tetragonal CoRhNi₄Zn₂C₂ (space group I4/mmm) | HSE06 | theoretical band gap: 0.00 eV
monoclinic V₈CrW₃ (space group C2/m) | LDA | theoretical band gap: 0.00 eV
triclinic BiSbS₄ (space group P1), ordering with P1 symmetry, 50% of pairs unlike | HSE06+D3 (remark: doubtful: the cells may differ in a second way, such as a distortion that only some of them made, so their differences needn't come from the stated change) | theoretical band gap: 1.80 eV
HfRh (space group Pmma), on the lattice of NbRh | SOGGA | theoretical band gap: 0.00 eV; vs measured: unstrained HfRh (phase not stated): band gap 0 eV (a metal, no gap)
rhombohedral Li₇TaO₆ (space group R3), +1% (101̄0) biaxial strain, out-of-plane dimension fixed | DD-r²SCANH | theoretical band gap: 7.55 eV
Cl (space group Cmce), at 6 GPa | GW (G0W0 from HSE06) | theoretical band gap: 5.57 eV
orthorhombic NbAg₂ (space group Immm) | LDA+SOC | theoretical band gap: 0.00 eV
trigonal Ti₆C (space group P3̄1m) | HSE06 | theoretical band gap: 0.00 eV
orthorhombic PVO₄ (space group Cmcm) | HSE06 | theoretical band gap: 2.51 eV
rhombohedral Al₃PO₇ (space group R3m) | r2SCAN | theoretical band gap: 6.32 eV
Ca4SbAsBr2 (space group I-4m2) | r²SCAN0 | theoretical band gap: 2.95 eV
NiAs-type NbS, uniaxial [112̄0] strain of -2.25%, laterally clamped | HSE06 | theoretical band gap: 0.00 eV
trigonal In₅GaP₃Sb₃ (space group P3m1) | HSEsol | theoretical band gap: 0.00 eV
B20 CrSi, -1.5% biaxial strain parallel to (111) | PBEsol | theoretical band gap: 0.00 eV; vs measured: unstrained CrSi (P213): band gap 0 eV (metallic, no gap)
rhombohedral TiNBr (space group R3̄m), +1.5% biaxial strain parallel to (0001) | LDA | theoretical band gap: 0.48 eV
orthorhombic SiO₂ (space group Ama2), at p = 4 GPa | HSE06 | theoretical band gap: 7.93 eV; vs measured: SiO2 (amorphous, fused silica) at ambient pressure: band gap 8.9 eV
monoclinic Cu₂HgSnSeS₂Te (space group Cm) | LDA | theoretical band gap: 0.00 eV
TaSn2Pt2S10 (space group C2/m) | SCAN+rVV10 | theoretical band gap: 0.00 eV
beta-ZrSi, +1.5% [100] uniaxial strain | HISS | theoretical band gap: 0.00 eV; vs measured: unstrained ZrSi (B27, Pnma): band gap 0 eV (metallic, no gap)
triclinic Hg₃GeO₄ (space group P1) | HSE06 | theoretical band gap: 2.87 eV
imiterite Ag₂HgS₂ | vdW-DF | theoretical band gap: 0.40 eV
hexagonal BiF₃ (space group P6₃/mmc), at p = 7.5 GPa | r²SCANh | theoretical band gap: 6.90 eV
trigonal YbBr₂ (space group P3̄m1) | HSE06+D3 (remark: doubtful: two programs disagree under rVV10; 4f levels left out) | theoretical band gap: 5.79 eV
SrZrSe3 (space group Pnma), +1% uniaxial strain along [001] | PBEsol | theoretical band gap: 0.26 eV
Ga6Al2P5Sb3 (space group R3m) | MS-B86bl | theoretical band gap: 0.00 eV
monoclinic C₂₄H₁₄N₂O₂S₂ (space group P2₁/c) | HSEsol | theoretical band gap: 1.60 eV; vs measured: C24H14N2O2S2 (P21/c): optical gap 1.8 eV (film, UV-Vis absorption)
ilmenite CdSnO₃, at p = 6 GPa | PBEsol | theoretical band gap: 1.22 eV; vs measured: CdSnO3 (ilmenite, R-3) at ambient pressure: band gap 3.07 eV
orthorhombic In₃BP₂As₂ (space group Cmm2) | LDA | theoretical band gap: 0.17 eV
hexagonal AuCoO₂ (space group P6₃/mmc), -0.75% [0001] uniaxial strain | HSE06 | theoretical band gap: 1.41 eV
cubic KLaHfTiO₆ (space group F4̄3m) | GW (G0W0 from PBE) | theoretical band gap: 3.93 eV
tetragonal Hf₂CoIn (space group P4/mmm), ferromagnetic (001) planes stacked antiferromagnetically | PBEsol | theoretical band gap: 0.00 eV
tetragonal ScAu₄As₂ (space group P4₂/mnm) | HSE06 | theoretical band gap: 0.00 eV